{"compound": "orthorhombic tridymite (SiO₂)", "space_group": "C222₁", "system": "(110) slab, film thickness 13.1 Å", "method": "DFT (LDA)", "E_vac − E_VBM [eV]": 6.7, "experiment": "SiO2 (amorphous): ionisation energy 9.4 eV"}
{"compound": "alpha-SnS", "system": "(010) slab, film thickness 6.0 Å", "method": "DFT-PBEsol", "calculated Eg [eV]": 0.9, "experiment": "bulk SnS (orthorhombic, Pnma): band gap 1.1 eV (approximate)"}
{"compound": "PdSeO₃", "space_group": "P2₁/m", "system": "sheet, 1L nanosheet", "method": "HSE06@PBE", "E_vac − E_VBM [eV]": 6.3}
{"compound": "cubic CaTiO3", "space_group": "Pm-3m", "method": "DFT-PBEsol", "a-axis length [Å]": 3.841, "experiment": "a = 3.81 Å (E2_1 (perovskite type), listed as cubic, diffraction)"}
{"compound": "WMoSe3Te", "space_group": "Pmn21", "method": "HSEsol", "calculated minimum direct energy gap [eV]": 1.342}
{"compound": "Ru", "system": "neutral point defect Ruᵢ, 36-atom host supercell, chemical potentials taken from the elemental phases", "method": "GFN1-xTB (tight binding)", "E_form [eV]": 7.2}
{"compound": "beta-MgCl2", "space_group": "P-3m1", "system": "Se substituting for Cl, under +1% of biaxial strain in the (0001) plane, 1 in 36", "method": "HSE06@PBE", "calculated largest Eg near the Fermi energy [eV]": 3.665, "calculated energy gap between occupied and unoccupied states [eV]": 1.663, "net spin magnetic moment per cell [μB]": 1, "largest on-site spin moment [μB]": 0.336, "experiment": "undoped MgCl2 (R-3m): band gap 9.2 eV"}
{"compound": "α-NaFeO₂", "space_group": "R3̄m", "system": "(112̄0) slab, film thickness 6.1 Å", "method": "DFT-PBE", "remark": "not the ground state; doubtful", "E_surf [J/m2]": 0.3}
{"compound": "Bi₃SbSe₂Te₄", "system": "sheet", "method": "HSEsol", "remark": "doubtful", "E_vac − E_VBM [eV]": 5.6}
{"compound": "Sr₂Pb₃", "space_group": "P4/mbm", "system": "(100) slab, film thickness 8.4 Å", "method": "DFT-PBE", "workfunction [eV]": 3.3}
{"compound": "In₄GaP₃As₂", "space_group": "Cm", "system": "neutral point defect P_In (site 1 of 4), 30-atom host supercell, chemical potentials taken from the elemental phases", "method": "PBEsol+D3(BJ)", "remark": "doubtful: it includes the strain energy of another functional's geometry", "E_form [eV]": 2.0}
{"compound": "BN", "space_group": "P6̄m2", "method": "non-SCC DFTB+LJ (tight binding)", "calculated minimum direct energy gap [eV]": 3.947, "experiment": "BN (hexagonal (h-BN), P63/mmc): smallest direct gap 6.45 eV (film, doped, 300 K, photocurrent excitation spectroscopy)"}
{"compound": "monoclinic HfO₂", "space_group": "P2₁/c", "system": "point defect F_O (4-fold site), 1 out of 16", "method": "rev-vdW-DF2", "remark": "doubtful: it includes the strain energy of another functional's geometry", "ΔE_sub [eV]": 2.3}
{"compound": "BaPbSSe", "space_group": "R3m", "method": "DFT-PBE", "E_form [eV/atom]": -1.3}
{"compound": "ordered SnS₁.₅Se₀.₅", "space_group": "Pm", "system": "sheet, layer count 3", "method": "PET-OMat-S+D3(BJ) (machine-learned potential)", "cleaving energy [J/m2]": 0.3}
{"compound": "ordered HgS₀.₅Se₀.₅", "space_group": "P3m1", "method": "DFT-PBEsol", "remark": "doubtful", "polycrystalline shear modulus in the Voigt-Reuss-Hill approximation [GPa]": 14.08, "isotropic Young's modulus in the Voigt–Reuss–Hill (VRH) scheme [GPa]": 38.89, "elastic stiffness c11 [GPa]": 73.81, "elastic stiffness c12 [GPa]": 48.59, "elastic stiffness c13 [GPa]": 39.25, "elastic stiffness c33 [GPa]": 87.56}
{"compound": "InGaPAs", "space_group": "R3m", "system": "point defect Ge_As (next to 4 Ga), 1 out of 8", "method": "DFT (LDA)", "remark": "doubtful: it includes the strain energy of another functional's geometry", "ΔE_sub [eV]": 1.1}
{"compound": "TiTaWN₃", "space_group": "P3m1", "system": "neutral point defect W_Ti, 24 atoms/cell", "method": "DFT (LDA)", "N(E) within ~0.4 eV of EF [states/eV per atom]": 0.212}
{"compound": "AgCrS₂", "space_group": "R3m", "system": "(112̄0) slab, film thickness 5.2 Å", "method": "DFT-PBEsol", "remark": "doubtful", "calculated Eg [eV]": 0.0}
{"compound": "NbAl₁₂", "space_group": "Im3̄", "method": "DFT-PBEsol", "remark": "without LO-TO splitting", "highest optical phonon frequency at Γ [cm-1]": 334}
{"compound": "CsFe₂SiAs", "space_group": "I4mm", "system": "(100) slab, film thickness 3.7 Å", "method": "DFT-PBE", "remark": "doubtful: it includes the strain energy of another functional's geometry", "E_surf [J/m2]": 0.9}
{"compound": "Al5P3As2", "space_group": "R3m", "system": "Sn substituting for As (site 1 of 2), 1 in 8", "method": "PET-OMat-S+D3(BJ) (machine-learned potential)", "ΔE_sub [eV]": 2.3}
{"compound": "GaAlO₃", "space_group": "R32", "system": "neutral point defect Fᵢ, 40 atoms/cell", "method": "DFT-PBEsol", "net spin magnetic moment per cell [μB]": 1, "largest on-site spin moment [μB]": 0.236}
{"compound": "Th", "space_group": "Fm3̄m", "method": "optB88-vdW", "calculated Eg [eV]": 0.0, "experiment": "band gap 0 eV (a metal, no gap)"}
{"compound": "K₅Sr₂As₃", "space_group": "I4/mmm", "system": "(100) slab, film thickness 5.4 Å", "method": "DFT-PBEsol", "E_surf [J/m2]": 0.3}
{"compound": "YGe₃", "space_group": "Cmcm", "system": "(001) slab, film thickness 9.7 Å", "method": "DFT-r2SCAN", "workfunction [eV]": 4.1}
{"compound": "LaNi₂B₂C", "space_group": "I4/mmm", "method": "DFT-PBE", "N(E) within ~0.2 eV of EF [states/eV per atom]": 0.385}
{"compound": "VCr₃Te₆", "space_group": "R3̄", "method": "revPBE", "remark": "doubtful: it includes the strain energy of another functional's geometry", "E_form [eV/atom]": -0.3}
{"compound": "Zr₂V₂S₃Se₅", "system": "sheet", "method": "DFT-PBEsol", "magnetization M [Bohr magnetons per atom]": 0.2}
{"compound": "rock-salt PbSe", "space_group": "Fm-3m", "system": "(001) surface, 12.5 Å film", "method": "DFT-r2SCAN", "mean distance to the closest neighbouring atom [Å]": 2.855, "geometric slab thickness excluding atomic radii [Å]": 9.120, "shortest nearest-neighbor distance [Å]": 2.845}
{"compound": "Ta2WMo2", "space_group": "Fmmm", "method": "DFT-PBEsol", "E_form [eV/atom]": -0.1}
{"compound": "ordered Sn₀.₅Ge₀.₅Te", "space_group": "Pm", "system": "neutral point defect Teᵢ, 24-atom host supercell, chemical potentials taken from the elemental phases", "method": "DFT-PBE", "remark": "doubtful: it includes the strain energy of another functional's geometry", "E_form [eV]": 3.5}